Computed values

[a Pourbaix diagram (r2SCAN, with tabulated energies of ions and oxides)] lanthanum hexaboride (LaB6) in Pm-3m, pH: 7: Gibbs free energy relative to the stable Pourbaix phases at 0 V and pH 7 = 2.85 eV per atom, dissolved plus gaseous atom fraction on an O- and H-free basis (pH = 7, E = 0 V) = 100 %, Pilling–Bedworth ratio for the O-containing solids formed at pH 7 and 0 V = 0.0